MgPd2Hg [P4/mmm] / DFT (PBEsol) / room-temperature resistivity: 4.8 μΩ-cm
CdBaS2 [#62] / r2SCAN meta-GGA / volume: 27.3 A^3/atom; vs lab value: volume = 26.38 Å³/atom (diffraction)